Nb2SeS (space group Pmm2) was studied in DFT (LDA) (remark: doubtful: it includes the strain energy of another functional's geometry), where its mixing energy relative to NbS and NbSe in the P-6m2 structure equals -8.735 meV/atom.

Within DFT-PBEsol, CGe2Sn3 (space group #119) (uniaxial strain ∥ [001]: -1%) is found to have a computed E_g of 0.00 eV.

AsGaNSb (space group #31) was studied in DFT-PBEsol, where its average volume per atom equals 19.5 Å³/atom.

AgAlCu2 (space group #40) was studied in DFT-PBEsol, where its heat of formation equals -0.10 eV atom⁻¹.

Within DFT-PBEsol, I6K2LiY (space group #146) is found to have a reciprocal of the direction-averaged inverse hole effective mass of 0.698 m0, a Hill-averaged shear modulus G_H of 5.28 GPa, an E_VRH of 14.18 GPa, an elastic stiffness c11 of 24.83 GPa and an elastic stiffness c12 of 14.70 GPa.

Within DFT-r2SCAN, Mg5S4Se (space group #160) is found to have an average volume per atom of 23.4 Å³/atom.

BeGaNbOs (space group #216) was studied in LAK, where its reciprocal of the direction-averaged inverse hole effective mass equals 0.355 m0.

TiSe2 (space group Fd-3m) (on the lattice of TiS2) was studied in DFT-r2SCAN, where its density of electronic states g(E) within roughly 0.4 eV on either side of the Fermi level equals 0.234 states/eV per atom.

La3MgY2 (space group #123) was studied in MACE-MPA-0 (machine-learned potential), where its B_0 equals 32 GPa.

HfSe2 (space group Pnma) was studied in DFT-PBEsol, where its computed E_g equals 0.00 eV. Experimentally, HfSe2 (P-3m1) has a band gap of 1.1 eV.

Ca2F2S (space group #164) was studied in HSEsol, where its min. optical phonon freq. at Γ (imag. as negative) equals 160.3 cm⁻¹.

Co2CuTi3 (space group #123) (-1.5% (001) biaxial strain) was studied in rMS-RPBEl, where its density of electronic states g(E) within roughly 0.2 eV on either side of the Fermi level equals 0.746 states/eV per atom, its DOS spin polarization near E_F equals 29.92 % and its maximum spin magnetic moment on a single atom equals 1.256 μ_B.

Within DFT-r2SCAN, AgCNS (space group #160) is found to have a unit cell dimension a of 4.249 angstrom, a lattice parameter c of 17.42 angstrom, a theoretical density of 3.034 g/cc, an average nearest-neighbour interatomic distance of 1.544 angstrom, a minimum first-shell coordination distance d_min of S of 1.655 angstrom and a longest center-to-vertex distance in the S coordination polyhedron of 1.655 angstrom. As measured, AgCNS (C2/c) has a density of 3.746 g/cm³.

CrMo (space group #227) (constrained to the VMo lattice) was studied in OFR2, where its magnetization M equals 0.00 μ_B/atom.

MgB2C2 (space group Pnnm) was studied in OFR2, where its heat of formation equals -0.21 eV atom⁻¹.

AlAs4Ga2In (space group #12) was studied in optB88-vdW, where its computed E_g equals 0.00 eV.

Within optB88-vdW, Al2CaSe4 (space group #97) is found to have an average volume per atom of 25.4 Å³/atom.

AuCaSiZn2 (space group #107) (uniaxial strain ∥ [100]: -3.6%) was studied in r²SCAN+SOC, where its density of electronic states g(E) within roughly 0.2 eV on either side of the Fermi level equals 0.318 states/eV per atom, its ΔE vs. the undeformed cell equals 8.647 meV/atom and its σ (uniaxial, tension positive) equals -3.649 GPa.

Within PET-OMat-S (machine-learned potential), La2Ag3In (space group Cm) is found to have a min. optical phonon freq. at Γ (imag. as negative) of 47.60 cm⁻¹.

Within DFT-HSE06, BNiW (space group #63) is found to have a computed E_g of 0.00 eV.

Within r²SCAN+D3(BJ), BiF4Se4Y3 (space group #156) is found to have a theoretical density of 6.290 g/cc, an average nearest-neighbour interatomic distance of 2.457 angstrom, a unit cell dimension a of 8.002 angstrom, a lattice parameter c of 4.131 angstrom, a mean Bi–neighbor distance (3 nearest neighbors) of 2.568 angstrom and a mean Y–neighbor distance (3 nearest neighbors) of 2.269 angstrom.

Within DFT-PBEsol, AlGaInP3 (space group #186) (remark: doubtful) is found to have a static dielectric constant of 12.2.

Within DFT-PBEsol, Ru3Si2Ta (space group #123) is found to have a density of electronic states g(E) within roughly 0.4 eV on either side of the Fermi level of 0.514 states/eV per atom.

HfWSi (space group Ima2) was studied in DFT-r2SCAN, where its unit cell dimension a equals 5.066 angstrom, its b lattice parameter equals 6.251 angstrom, its lattice parameter c equals 6.145 angstrom, its theoretical density equals 13.32 g/cc and its average nearest-neighbour interatomic distance equals 2.600 angstrom.